Computed values

Task: estimate the GGA-PBEsol result for YTi2Rh3 [P4/mmm].
Answer: cell volume per atom 16.1 Å^3/atom

Task: estimate the mBEEF result for a neutral Zr vacancy (VZr) in a sheet of Hf2ZrS4Se2 (supercell size: 36 atoms, reference: pure elements) (remark: doubtful: it includes the strain energy of another functional's geometry).
Answer: defect formation energy 8.04 eV

Task: estimate the revTPSS result for Co2IrNi3GeSi5 [Pmm2].
Answer: electronic DOS in a window of about ±0.4 eV centered on the Fermi energy 0.368 states/eV per atom, spin polarization ratio near the Fermi energy -12.90 % and maximum atom-resolved spin moment 0.562 μ_B

Task: estimate the vdW-DF3-opt1 result for Zn2GaNO2 [Cmc21].
Answer: m_h* (harmonic average over directions) 0.445 m₀

Task: estimate the GGA-PBEsol result for MnFe4PtNi4(1 1 0) [P4mm] (d_slab = 5.4 Å).
Answer: mean NN distance 2.448 angstrom, film thickness (nucleus to nucleus) 4.204 angstrom and closest atom–atom distance 2.398 angstrom

Q: What does SevenNet-0 (machine-learned potential) give for a Mg dopant on an Ag site (Mg_Ag) in Ag3VS3Se [R3m] (1 out of 12)?
A: The substitution energy E_sub is -2.22 eV.

Task: estimate the PBEsol+DMFT result for CrPSe4 [P-1].
Answer: largest long-lived d-shell local moment in the paramagnetic state 3.261 μ_B and maximum equal-time d-shell moment 3.457 μ_B

Q: What does r²SCAN give for YZn2Ga [P63/mmc]?
A: The unit-cell edge length a is 4.298 angstrom, the lattice constant c is 9.249 angstrom, the ρ_calc is 6.496 g cm⁻³, the mean NN distance is 2.682 angstrom and the closest atom–atom distance is 2.608 angstrom.

Q: What does WC give for a neutral B vacancy (VB) (site 1 of 3) in BaYB12 [P4/mmm] (supercell size: 28 atoms, reference: pure elements) (remark: doubtful: it includes the strain energy of another functional's geometry)?
A: The defect formation energy is 4.34 eV.

Task: estimate the HSE result for a N dopant on an O site (NO) in hexagonal Gd2O2S [P-3m1] (doped with 8.33% nitrogen) (remark: doubtful).
Answer: calculated largest spacing between adjacent energy levels near the Fermi level 2.315 eV, calculated energy gap between occupied and unoccupied states 1.214 eV, M_tot per cell 83 μ_B and maximum atom-resolved spin moment 6.849 μ_B
Measurements on undoped Gd2O2S (P-3m1) find an optical gap of 4.6 eV (roughly, at an unstated temperature).

Q: What does GGA-PBEsol give for a neutral P vacancy (site 5 of 8) in Ga5Al3P8 [Cm] (32-atom cell, from the pure elements)?
A: The defect formation energy is 3.16 eV.

Task: estimate the r2SCAN+rVV10 result for a neutral Ni vacancy (VNi) (site 2 of 4) in RhCo2Ni9 [P4/mmm] (supercell size: 48 atoms, reference: pure elements) (remark: doubtful: it includes the strain energy of another functional's geometry).
Answer: defect formation energy 1.90 eV

Q: What does GGA-PBEsol give for CaAuInGa(0 1 0) [Cmc21] (d_slab = 5.3 Å)?
A: The work function φ is 3.29 eV.

Q: What does GGA-PBEsol give for a Li dopant on a Cu site (LiCu) (next to 8 Al, 5 Cu and 1 Ir) in IrCo4Cu3Al8 [Pmm2] (1 out of 6) (remark: doubtful)?
A: The M_tot per cell is 1.088 μ_B.

Task: estimate the N12 result for Ca2CuGa3Al4 [P-4m2].
Answer: electronic DOS in a window of about ±0.4 eV centered on the Fermi energy 0.296 states/eV per atom

Task: estimate the HSE result for a neutral S vacancy (VS) (next to 2 Cd and 4 Mg) in Mg2Cd2S3Se [Cmmm] (supercell size: 32 atoms, reference: pure elements) (remark: doubtful: it includes the strain energy of another functional's geometry).
Answer: defect formation energy 3.47 eV

Q: What does LDA give for neutral Li at an interstitial site (Li_i) in GaAlTeSe [P3m1] (supercell size: 48 atoms, reference: pure elements) (remark: doubtful: it includes the strain energy of another functional's geometry)?
A: The defect formation energy is -0.40 eV.

Task: estimate the MVS result for Ca2V2O7 [C2/m] (remark: doubtful).
Answer: conduction-band effective mass 2.16 m₀

Task: estimate the HSE result for an Ag dopant on a Mg site (AgMg) in karrooite (MgTi2O5) [Cmcm] (1 out of 6).
Answer: calculated energy gap between occupied and unoccupied states 2.164 eV, M_tot per cell 1 μ_B and maximum atom-resolved spin moment 0.527 μ_B

Task: estimate the PET-OMat-S (machine-learned potential) result for the (001) surface of Al12Si [Im-3] (11.4 Å film).
Answer: surface energy 0.84 J/m2

Q: What does optPBE-vdW give for VMoCu10 [C2/m] (remark: doubtful)?
A: The reflectivity at 589 nm is 57.24 %, the index of refraction at 589 nm is 4.076, the 589 nm extinction coefficient is 3.516, the index of refraction at 193 nm is 1.190 and the 193 nm extinction coefficient is 2.081.

Task: estimate the MS1 result for BaSr2CrF8(1 1 0) [P-1] (d_slab = 10.6 Å).
Answer: net spin moment 0.33 μB/atom

Q: What does HISS+SOC give for Tl4ZrTe4(1 1 0) [C2/m] (d_slab = 16.2 Å)?
A: The calculated band-gap energy is 1.31 eV.

Q: What does GGA-PBEsol give for a Pt dopant on a Pd site (PtPd) (site 1 of 2) in RhPd3 [I4/mmm] (1 out of 24)?
A: The substitution energy E_sub is -0.19 eV.

Task: estimate the GGA-PBEsol result for AgZnInTe3(0 1 0) [Cm] (d_slab = 4.5 Å).
Answer: ionization potential (IP) 5.10 eV

Task: estimate the HISS result for neutral antisite In on the Al sublattice (InAl) in ordered Ag3In0.5Al0.5 [R-3] (32-atom supercell).
Answer: electronic DOS in a window of about ±0.4 eV centered on the Fermi energy 0.226 states/eV per atom

Q: What does HSE give for Cs2MoOCl5(1 0 0) [I4mm] (d_slab = 7.2 Å)?
A: The maximum atom-resolved spin moment is 0.483 μ_B.

Task: estimate the GGA-PBEsol result for the (010) surface of HfVO4 [P21/c] (7.7 Å film) (remark: doubtful).
Answer: electron affinity (EA) 5.20 eV

Q: What does HISS give for the (001) surface of Li2O [P42/mnm] (4.6 Å film)?
A: The calculated band-gap energy is 4.60 eV.
In the lab, bulk Li2O (Fm-3m) shows a band gap of 8.0 eV (single crystal).

Task: estimate the r²SCAN result for neutral antisite Sc on the Zr sublattice (ScZr) in ScZrSnC [P-6m2] (32-atom supercell).
Answer: average displacement of first-nearest-neighbor atoms away from the defect site 0.017 angstrom and largest displacement magnitude among host-lattice atoms 0.024 angstrom

Q: What does GGA-PBEsol give for CuZn2Al [I4/mmm]?
A: The E_form is -0.04 eV atom⁻¹.

Task: estimate the HSE result for TaVCrC2(11-20) [R3m] (d_slab = 8.9 Å).
Answer: electronic DOS in a window of about ±0.2 eV centered on the Fermi energy 0.248 states/eV per atom, spin polarization ratio near the Fermi energy 1.06 % and maximum atom-resolved spin moment 2.250 μ_B